- K₃Nb₂O₉Ta [Cm, no. 8]: MACE-MPA-0 (machine-learned potential) minimum optical phonon frequency ω_min at the Γ point (imaginary modes negative) 71.36 1/cm
- orthorhombic iron disulphide, biaxially strained by -2% in the (001) plane: DFT (PBEsol) effective mass of electrons 1.47 m₀
- D022 Pd₃V, biaxially strained by +2.4% in the (001) plane: DFT (PBE) net magnetization 0.14 μB/atom
- CCaFKO₃ [P6̄m2, no. 187]: DFT (PBE) density 2.522 g/cm3, mean nearest-neighbour distance 1.788 angstrom, unit cell dimension a 5.165 angstrom, cell length c 4.509 angstrom, average Ca-site bond length (8 nearest neighbors) 2.506 angstrom; vs measured: a = 5.101, c = 4.455 Å (295 K, diffraction)